Computed values

Calculations on monoclinic Cs₂SiS₃ [C2/m, monoclinic] with r2SCAN yield an energy of formation of -1.36 eV per atom.
Calculations on orthorhombic TaNbCN [Pmma, orthorhombic] with PBEsol yield a resistivity at 300 K of 21.7 μΩ cm.
Calculations on orthorhombic C₂N₂ (cyanogen) [Pbca, orthorhombic] with r2SCAN+D3(BJ) yield a lowest optical phonon at the zone centre (negative if imaginary) of 47.78 cm⁻¹.
With r2SCAN, we obtain for Mg4Cu3AgSb4 [P-43m] a density of states within about 0.4 eV of the Fermi level of 0.095 states/eV per atom, a shear modulus (Hill average) of 38.18 GPa, a Young's modulus (Hill average) of 97.51 GPa, a highest zone-centre vibration of the computed cell of 226.7 cm⁻¹, an energy of mixing from MgAgSb and MgCuSb in the F-43m structure of 5.630 meV/atom and a Poisson's ratio (Hill average) of 0.277.
Calculations on orthorhombic VAg [Pmma, orthorhombic] with optPBE-vdW yield a volume of 15.6 Å³ per atom.
Calculations on hexagonal SrHgSn [P6₃mc, hexagonal] (-1% uniaxial strain along [0001]) with BEEF-vdW yield a density of states within about 0.2 eV of the Fermi level of 0.194 states/eV per atom, an energy relative to the unstrained cell of 0.296 meV/atom and a uniaxial stress, positive in tension of -0.277 GPa.
With r2SCAN, we obtain for TiNb2TaC4 [Pmmm] an energy of formation of -0.82 eV per atom.
Calculations on tetragonal LiSr₂NSe [P4/mmm, tetragonal] with MN12-SX yield a theoretical band gap of 1.08 eV.
Calculations on tetragonal MgSn₃O₄ [I4mm, tetragonal] with mBJ yield a theoretical band gap of 1.67 eV.
Calculations on orthorhombic Sc₂ZrRu₃Si₃ [Amm2, orthorhombic] with HSE06 yield a volume of 15.3 Å³ per atom.
In the lab, LaScO3 (Pnma) shows a volume of 13.31 Å³/atom (diffraction). With r2SCAN, we obtain for rhombohedral LaScO₃ (lanthanum scandate) [R3̄, rhombohedral] a volume of 14.4 Å³ per atom.
With r2SCAN, we obtain for BaTiIrIn [F-43m] a lowest optical phonon at the zone centre (negative if imaginary) of 72.90 cm⁻¹.
With OFR2, we obtain for tetragonal HfPb₂ [P4/nmm, tetragonal] (on the lattice of HfSb2) a density of states within about 0.2 eV of the Fermi level of 0.623 states/eV per atom.
With r2SCAN, we obtain for monoclinic YCuSe₂ [C2/m, monoclinic] a bulk modulus of 56 GPa.
Calculations on tetragonal RhCu₂Mg₃ [P4/mmm, tetragonal] with optB88-vdW yield a theoretical band gap of 0.00 eV.
With r2SCAN+SOC, we obtain for tetragonal ordered NbHfGe₀.₅Si₀.₅ [P4mm, tetragonal] (on the lattice of Nb2Ti2GeSi) a density of states within about 0.2 eV of the Fermi level of 0.540 states/eV per atom.
Calculations on RbNa2Sc3Te6 [Cm] with r2SCAN yield a lowest optical phonon at the zone centre (negative if imaginary) of 65.86 cm⁻¹.
Calculations on orthorhombic TaNbVN₃ [Amm2, orthorhombic] with HSE06 yield a theoretical band gap of 0.00 eV.
With PBEsol, we obtain for trigonal BeZn₂SeS₂ [P3m1, trigonal] a volume of 18.5 Å³ per atom.
Experiment gives Ni3Si2 (Cmc21) a formation enthalpy of -228 kJ/mol (thermochemical value of Oelsen and Samson-Himmelstjerna). With LDA, we obtain for rhombohedral Ni₃Si₂ [R3̄m, rhombohedral] (remark: doubtful: it includes the strain energy of another functional's geometry) an energy of formation of -0.56 eV per atom.
Experiment gives GaAl2N3 (alloy, P63mc) a band gap of 4.87 eV (film, optical transmittance and reflectance). With HSE06, we obtain for tetragonal GaAl₂N₃ [I4/mmm, tetragonal] (+0.8% biaxial strain in the (001) plane) a theoretical band gap of 3.98 eV.
With r2SCAN+D3(BJ), we obtain for triclinic CuAgS₄O₁₀ [P1̄, triclinic] (remark: doubtful: it relaxed to a cell whose proportions differ from the given one's by over 8%) a bulk modulus of 17 GPa.
With EAM (force field), we obtain for tetragonal MgZr₃Ti₂ [P4/mmm, tetragonal] (remark: without LO-TO splitting) a top optical phonon of 287 cm⁻¹.
Calculations on Al2BP3 [P3m1] (+2% uniaxial strain along [0001]) with rSCAN yield a theoretical band gap of 1.24 eV.
With PBEsol, we obtain for tetragonal NbVPd₂ [P4/mmm, tetragonal] (on the lattice of TaNbPd2) (remark: without LO-TO splitting) a top optical phonon of 208 cm⁻¹.
Calculations on trigonal ordered Ta₁.₅Nb₀.₅VC₃ [P3m1, trigonal] with PBEsol yield an elastic constant C33 of 573.9 GPa, an elastic constant C44 of 259.0 GPa, a Poisson's ratio (Hill average) of 0.223, a longitudinal speed of sound in a polycrystal of 7.562 km/s, a transverse speed of sound in a polycrystal of 4.517 km/s and an elastic Debye temperature of 684.9 K.
With MS2, we obtain for ScHf3Nb2 [P-62m] (remark: doubtful: it includes the strain energy of another functional's geometry) an energy of formation of 0.15 eV per atom.
When AlN (F-43m) is measured, the smallest direct gap is 5.93 eV (film, spectroscopic ellipsometry). Calculations on AlN [P42/mnm] (+3% uniaxial strain along [110], other dimensions held) with DD-RSH-CAM yield a theoretical smallest direct gap of 5.785 eV.
With r2SCAN+D3(BJ), we obtain for O1-nickel dioxide [P3̄m1, trigonal] (-0.75% uniaxial strain along [1-100]) a theoretical band gap of 1.20 eV.
Calculations on orthorhombic Y₂AgGe [Amm2, orthorhombic] with r2SCAN yield a volume of 24.2 Å³ per atom.
Calculations on orthorhombic LaSe₂ (lanthanum diselenide) [Immm, orthorhombic] (+1.5% biaxial strain in the (010) plane) with PBEsol (remark: doubtful) yield a static permittivity of 16.4.
Calculations on rhombohedral NaH₃N₃C₃O₃Cl [R3m, rhombohedral] (-2.25% biaxial strain in the (0001) plane, other dimensions held) with PBEsol yield a lowest optical phonon at the zone centre (negative if imaginary) of 28.88 cm⁻¹, a mean electronic relative permittivity of 2.404, a long-wavelength refractive index (mean over directions) of 1.550 and a birefringence (extraordinary less ordinary index) of -0.261.